[rev-vdW-DF2] graphite (C) (P63/mmc): calculated band gap = 0.00 eV [experimental value: band gap = 0.0 eV (graphite, 0 K)]
[r2SCAN meta-GGA] tetragonal potassium niobate, -2.25% uniaxial strain along [110], other dimensions held (remark: without LO-TO splitting): highest zone-center phonon = 632 cm-1 [experimental value: unstrained KNbO3 (orthorhombic perovskite, Amm2): highest zone-centre phonon = 600 cm⁻¹ (ceramic, 300 K, Raman)]
[DFT (PBE)] LuPd2 (I4/mmm), on the lattice of LuAg2: mean distance to the nearest neighbour = 3.001 Å, mean distance from the Pd site to its 10 nearest neighbours = 3.030 Å
[DFT (PBEsol)] CdMnSeTe (R3m), spins ferromagnetic: magnetic moment = 1.25 μB/atom
[DFT (PBEsol)] Ga3As2Sb (I-4m2): volume = 24.6 Å³/atom
[GFN1-xTB (tight binding)] silver (I4/mmm) (remark: doubtful: it relaxed to a cell whose proportions differ from the given one's by over 8%): energy relative to the fcc structure = 26.88 meV/atom
[DFT-LDA] ZnSnO2 (P4mm) (remark: doubtful): hole mass (harmonic mean over directions) = 0.809 m_e
[DFT (PBEsol)] In2GaAlO6 (Cm): volume = 11.6 Å³/atom
[DFT (PBE)] K4HgCS (R3m) (remark: doubtful: the gap is so narrow that the bands may be crossed or inverted): calculated smallest direct gap = 0.286 eV
[DFT (PBEsol)] LiTl (Fd-3m): density = 8.278 g/cm³, mean distance to the nearest neighbour = 3.020 Å, lattice constant a = 6.973 Å, mean distance from the Tl site to its 8 nearest neighbours = 3.020 Å
[PET-OMat-S (machine-learned potential)] InAlO2 (R3m), at 4.5 GPa: volume = 11.8 Å³/atom
[r2SCAN meta-GGA] AgPd2Au (Cmmm): density of states within about 0.2 eV of the Fermi level = 0.484 states/eV per atom, mean Fermi velocity = 6.700 10⁵ m/s
[DFT (PBE)] Fe3SSe2 (P-6m2), -1.6% uniaxial strain along [1-100]: volume = 15.1 Å³/atom
[MACE-MPA-0 (machine-learned potential)] tetragonal zirconia: volume = 11.8 Å³/atom [experimental value: volume = 11.16 Å³/atom (diffraction)]
[r2SCAN+rVV10] indium monosulfide (P63/mmc), started as NiAs type: volume = 22.1 Å³/atom [experimental value: InS (Pnnm): volume = 23.29 Å³/atom (diffraction)]
[DFT (PBE)] cobalt aluminide (P213) (remark: without LO-TO splitting): highest zone-center phonon = 403 cm-1